crystal	symmetry	functional	remark	result	experimental value
Al1 Mn1 Y1	Imma	DFT-r2SCAN	-	highest magnetic moment on any atom 3.83 μB; volume magnetization μ$_{0M}$ 0.00 T; magnitude of the spin polarisation P at the Fermi energy 0.00 %; energy by which FM order is favored over the best competing order -59 meV per magnetic atom	-
Ba2 Mn1 Se3	Pnma	r²SCAN+rVV10	-	highest magnetic moment on any atom 4.20 μB; volume magnetization μ$_{0M}$ 0.00 T; energy by which FM order is favored over the best competing order -39 meV per magnetic atom	-
Cu3 Mo2 O10	P2$_{1}$/c	DFT-r2SCAN	the magnetic order is undecided	highest magnetic moment on any atom 0.30 μB; volume magnetization μ$_{0M}$ 0.06 T; energy by which FM order is favored over the best competing order 0.0 meV per magnetic atom	-
Cr1 Pt4 Rh4	I4/mmm	DFT-r2SCAN	-	highest magnetic moment on any atom 2.61 μB; volume magnetization μ$_{0M}$ 0.04 T; magnitude of the spin polarisation P at the Fermi energy 16 %; energy by which FM order is favored over the best competing order 66 meV per magnetic atom	-
Ir2 Te2 V1	Pbam	r²SCAN+rVV10	-	highest magnetic moment on any atom 1.32 μB; volume magnetization μ$_{0M}$ 0.00 T; magnitude of the spin polarisation P at the Fermi energy 0.00 %; energy by which FM order is favored over the best competing order -20 meV per magnetic atom	-
Fe6GeSi	P4/mmm	DFT-r2SCAN	-	highest magnetic moment on any atom 2.72 μB; volume magnetization μ$_{0M}$ 1.80 T; magnitude of the spin polarisation P at the Fermi energy 42 %; energy by which FM order is favored over the best competing order 48 meV per magnetic atom	-
Ge1 Sc3	P4$_{2}$/n	r²SCAN+rVV10	the magnetic order is undecided	highest magnetic moment on any atom 0.32 μB; volume magnetization μ$_{0M}$ 0.19 T; magnitude of the spin polarisation P at the Fermi energy 1 %; energy by which FM order is favored over the best competing order 0.0 meV per magnetic atom	-
Os1 Te1 Y4	Pnma	r²SCAN+rVV10	the magnetic order is undecided	highest magnetic moment on any atom 0.07 μB; volume magnetization μ$_{0M}$ 0.03 T; magnitude of the spin polarisation P at the Fermi energy 10 %	-
Ba9 Ca17 O27 V1	P3m1	r²SCAN0	the magnetic order is undecided	highest magnetic moment on any atom 2.37 μB; volume magnetization μ$_{0M}$ 0.04 T	-
MnAl6	Cmcm	DFT-r2SCAN	-	highest magnetic moment on any atom 1.62 μB; volume magnetization μ$_{0M}$ 0.00 T; magnitude of the spin polarisation P at the Fermi energy 0.00 %; energy by which FM order is favored over the best competing order -38 meV per magnetic atom	-
Al1 La2 Te1	Cmcm	DFT-r2SCAN	the magnetic order is undecided	highest magnetic moment on any atom 0.06 μB; volume magnetization μ$_{0M}$ 0.02 T; magnitude of the spin polarisation P at the Fermi energy 10 %	-
Cu1 Ni9 O10	P$\bar{1}$	DFT-r2SCAN	-	highest magnetic moment on any atom 1.57 μB; volume magnetization μ$_{0M}$ 0.06 T; energy by which FM order is favored over the best competing order -130 meV per magnetic atom	-
Ba8 O2 Pt1	C2/m	DFT-r2SCAN	-	highest magnetic moment on any atom 0.03 μB; volume magnetization μ$_{0M}$ 0.02 T; magnitude of the spin polarisation P at the Fermi energy 11 %	-
Au1 Co1 Sn2	P$\bar{3}$m1	r²SCAN+rVV10	the magnetic order is undecided	highest magnetic moment on any atom 0.58 μB; volume magnetization μ$_{0M}$ 0.00 T; magnitude of the spin polarisation P at the Fermi energy 0.00 %; energy by which FM order is favored over the best competing order -3 meV per magnetic atom	-
Mn4FeSi3	P-31m	DFT-r2SCAN	-	highest magnetic moment on any atom 3.22 μB; volume magnetization μ$_{0M}$ 1.59 T; magnitude of the spin polarisation P at the Fermi energy 30 %; energy by which FM order is favored over the best competing order 105 meV per magnetic atom	-
Ge12 Ni7 O32 Sn1	Cm	r²SCAN+U	the magnetic order is undecided	highest magnetic moment on any atom 1.70 μB; volume magnetization μ$_{0M}$ 0.04 T; energy by which FM order is favored over the best competing order -1 meV per magnetic atom	-
Ni2 Pt1 V1	I4/mmm	DFT-r2SCAN	-	highest magnetic moment on any atom 0.74 μB; volume magnetization μ$_{0M}$ 0.00 T; magnitude of the spin polarisation P at the Fermi energy 0.00 %; energy by which FM order is favored over the best competing order -12.8 meV per magnetic atom	-
Be2 Eu1 N2	I4/mcm	r²SCAN+rVV10	the magnetic order is undecided	highest magnetic moment on any atom 6.73 μB; volume magnetization μ$_{0M}$ 1.45 T; magnitude of the spin polarisation P at the Fermi energy 96 %; energy by which FM order is favored over the best competing order 1 meV per magnetic atom	-
Fe1 I4 Li2	Pnma	r²SCAN+rVV10	-	highest magnetic moment on any atom 3.44 μB; volume magnetization μ$_{0M}$ 0.00 T; energy by which FM order is favored over the best competing order -18 meV per magnetic atom	-
As4 Ce1 Fe4 Na1	P4/mmm	DFT-r2SCAN	-	highest magnetic moment on any atom 2.79 μB; volume magnetization μ$_{0M}$ 0.00 T; magnitude of the spin polarisation P at the Fermi energy 0.00 %; energy by which FM order is favored over the best competing order -98 meV per magnetic atom	-
Fe3 Hf2 Ir1	P6$_{3}$/mmc	DFT-r2SCAN	-	highest magnetic moment on any atom 2.44 μB; volume magnetization μ$_{0M}$ 0.00 T; magnitude of the spin polarisation P at the Fermi energy 0.00 %; energy by which FM order is favored over the best competing order -16 meV per magnetic atom	-
La5 O12 Sn2	C2/m	DFT-r2SCAN	-	highest magnetic moment on any atom 0.15 μB; volume magnetization μ$_{0M}$ 0.04 T; magnitude of the spin polarisation P at the Fermi energy 97 %	-
MnAlGe (manganese aluminum germanide)	Imm2	DFT-r2SCAN	-	highest magnetic moment on any atom 2.90 μB; volume magnetization μ$_{0M}$ 0.00 T; magnitude of the spin polarisation P at the Fermi energy 0.00 %; energy by which FM order is favored over the best competing order -184 meV per magnetic atom	MnAlGe (P4/nmm): ordered moment 1.4 μB (powder, for Mn, neutron diffraction), saturation magnetisation 0.36 T
Li6 Pd12 U1	R$\bar{3}$	DFT-r2SCAN	the magnetic order is undecided	highest magnetic moment on any atom 1.15 μB; volume magnetization μ$_{0M}$ 0.00 T; magnitude of the spin polarisation P at the Fermi energy 0.00 %; energy by which FM order is favored over the best competing order -3 meV per magnetic atom	-
Cl6 Cs4 V1	R$\bar{3}$c	r²SCAN+rVV10	the magnetic order is undecided	highest magnetic moment on any atom 2.50 μB; volume magnetization μ$_{0M}$ 0.00 T; energy by which FM order is favored over the best competing order 0.0 meV per magnetic atom	-
Gd1 In5 Ru1	P4/mmm	r²SCAN+rVV10	-	highest magnetic moment on any atom 7.18 μB; volume magnetization μ$_{0M}$ 0.00 T; magnitude of the spin polarisation P at the Fermi energy 0.00 %; energy by which FM order is favored over the best competing order -21 meV per magnetic atom	-
F1 Li2 O2 Ti1	P$\bar{3}$m1	DFT-r2SCAN	-	highest magnetic moment on any atom 0.53 μB; volume magnetization μ$_{0M}$ 0.00 T; magnitude of the spin polarisation P at the Fermi energy 0.00 %; energy by which FM order is favored over the best competing order -7 meV per magnetic atom	-
Mg8 O16 V5	P$\bar{1}$	r²SCAN+U	-	highest magnetic moment on any atom 1.56 μB; volume magnetization μ$_{0M}$ 0.00 T; energy by which FM order is favored over the best competing order -9 meV per magnetic atom	-
Ca7Sn16WO32	P1	DFT-r2SCAN	-	highest magnetic moment on any atom 1.12 μB; volume magnetization μ$_{0M}$ 0.00 T; energy by which FM order is favored over the best competing order -2 meV per magnetic atom	-
Bi16 Ni7 O48 Sr1	C2/m	r²SCAN+U	the magnetic order is undecided	highest magnetic moment on any atom 1.70 μB; volume magnetization μ$_{0M}$ 0.02 T; magnitude of the spin polarisation P at the Fermi energy 80 %; energy by which FM order is favored over the best competing order -9 meV per magnetic atom	-
Ba2 Ni2 Zn1	R$\bar{3}$m	DFT-r2SCAN	the magnetic order is undecided	highest magnetic moment on any atom 0.09 μB; volume magnetization μ$_{0M}$ 0.08 T; magnitude of the spin polarisation P at the Fermi energy 6 %	-
Al1 Fe5 Mn2	I4/mmm	DFT-r2SCAN	-	highest magnetic moment on any atom 3.53 μB; volume magnetization μ$_{0M}$ 1.45 T; magnitude of the spin polarisation P at the Fermi energy 45 %; energy by which FM order is favored over the best competing order -69 meV per magnetic atom	-